First-principles data

Q: What does r²SCAN-L give for a neutral Ti vacancy in SrTiO3 (R-3c) (40-atom cell) (remark: doubtful: the moment doesn't fit the electron count, so bands are partly filled on this k-mesh)?
A: The M_tot per cell is 3.333 μB and the largest local spin magnetic moment μ_spin is 0.375 μB.

Q: What does PET-MAD-S 1.6 (machine-learned potential) give for the Mg3Au2Zn4(0 1 0) surface (C2/m) (film thickness 8.5 Å)?
A: The surface energy σ is 1.06 J/m^2.

Q: What does DFT-r2SCAN give for the BaTiPt(1 0 1) surface (P4/nmm) (film thickness 11.6 Å)?
A: The surface energy σ is 1.00 J/m^2.

Q: What does optB88-vdW give for a neutral Ta vacancy (site 2 of 2) in Ta2W2SSe7 (P3m1) (48-atom cell)?
A: The density of states N(E) averaged over approximately E_F ± 0.4 eV is 0.324 states/eV per atom.

Task: estimate the r²SCAN+D3(BJ)-ATM+SOC result for the Nb2Pt(1 0 1) surface (I4/mcm) (film thickness 10.0 Å) (remark: doubtful: it includes the strain energy of another functional's geometry).
Answer: surface energy σ 2.76 J/m^2

Task: estimate the DFT-PBEsol result for a neutral Cr-on-W antisite in WCrMn4 (F-43m) (24-atom cell, from the pure elements) (remark: doubtful: the cells may differ in a second way, such as a distortion that only some of them made, so their differences needn't come from the stated change).
Answer: formation energy E_f 0.65 eV

Task: estimate the DFT-PBEsol result for a neutral Ag-on-Au antisite in CaYAuAg (F-43m) (32-atom cell, from the pure elements).
Answer: formation energy E_f 0.99 eV

Q: What does HSE06+D3(BJ) give for ordered Hf0.8Zr0.2S0.4Se1.6 (P3m1)?
A: The theoretical widest DOS gap near the Fermi level E_F is 0.952 eV and the theoretical electronic gap between occupied and empty levels is 0.952 eV.

Task: estimate the DFT-HSE06 result for the Sr2PdCuAs4(0 1 0) surface (Amm2) (film thickness 11.0 Å).
Answer: vacuum work function 3.77 eV

Task: estimate the DFT-PBEsol result for the ScPdSi(11-20) surface (P-6m2) (film thickness 4.2 Å).
Answer: theoretical energy gap 0.00 eV
When bulk ScPdSi (Pnma) is measured, the band gap is 0 eV (a metal, no gap).

Q: What does revTPSS give for a neutral vacancy on the Al sublattice (V(Al)) in ZrNbAl4 (F-43m) (24-atom simulation cell)?
A: The density of states N(E) averaged over approximately E_F ± 0.4 eV is 0.328 states/eV per atom.

Task: estimate the r²SCAN+D4 result for a Se substitutional on O (Se(O)) in Li2CuO2 (C2/m) (sublattice concentration 1/12).
Answer: M_tot per cell 6 μB and largest local spin magnetic moment μ_spin 0.644 μB

Task: estimate the DFT-HSE06 result for NaScAs2O7 (C2).
Answer: formation energy from the elements -2.06 eV per atom

Task: estimate the DFT-r2SCAN result for the ordered Zr0.5Ti0.5Mn2(10-10) surface (P-3m1) (film thickness 4.1 Å) (remark: doubtful).
Answer: vacuum work function 3.76 eV

Q: What does r²SCAN+D3(BJ) give for GaAlSe3 (Cmc21)?
A: The mass density is 4.768 g cm⁻³, the nearest-neighbor distance averaged over all atoms is 2.405 Å, the unit-cell edge length a is 3.788 Å, the length of lattice vector b is 19.71 Å, the c lattice constant is 6.224 Å and the average distance d_avg from Ga to the 6 nearest atoms is 2.619 Å.

Q: What does PET-MAD-S 1.6 (machine-learned potential) give for CsAcCl4 (Fd-3m)?
A: The isotropic shear modulus μ (Hill approximation) is 7.28 GPa, the Hill-averaged Young's modulus is 20.00 GPa, the elastic constant C11 is 40.35 GPa, the elastic constant C12 is 19.13 GPa, the elastic constant C44 is 5.64 GPa and the maximum phonon frequency at Γ (simulation cell) is 218.7 cm⁻¹.

Q: What does DFT-HSE06 give for Zr2TiNi (P4mm)?
A: The density of states N(E) averaged over approximately E_F ± 0.2 eV is 0.845 states/eV per atom and the mean magnitude of the group velocity on the Fermi surface is 3.384 10⁵ m/s.

Task: estimate the DFT-r2SCAN result for the (010) surface of Nb2Ni2GeSi (Pmc21) (7.1 Å film).
Answer: vacuum work function 4.22 eV

Task: estimate the DFT-PBEsol result for Ti substituting for Yb in YbVO4 (I41/amd) (1 in 6) (remark: 4f moments left out).
Answer: density of states N(E) averaged over approximately E_F ± 0.4 eV 0.101 states/eV per atom, spin polarization near the Fermi level 37.33 %, M_tot per cell 0.963 μB and largest local spin magnetic moment μ_spin 0.610 μB

Task: estimate the DFT-HSE06 result for TaMn2Cr3 (Amm2).
Answer: density of states N(E) averaged over approximately E_F ± 0.4 eV 0.582 states/eV per atom

Task: estimate the N12 result for BaSrSn3O8 (Cm).
Answer: volume 15.4 Å³/atom

Task: estimate the BEEF-vdW result for Ge substituting for Al in LaGaAl (P63/mmc) (1 in 8).
Answer: density of states N(E) averaged over approximately E_F ± 0.4 eV 0.590 states/eV per atom

Task: estimate the r²SCAN+rVV10 result for LaScCo2GeSi (Imm2) (remark: doubtful: the cell and its end members may not have kept one structure).
Answer: energy of mixing ΔE_mix (reference states: La2Co2GeSi and Sc2Co2GeSi, both in space group P4mm) 57.81 meV/atom

Q: What does DFT-PBEsol give for a neutral vacancy on the O sublattice (V(O)) (site 4 of 4) in CaZrTi2O7 (C2) (33-atom supercell, elemental reference states)?
A: The formation energy E_f is 5.96 eV.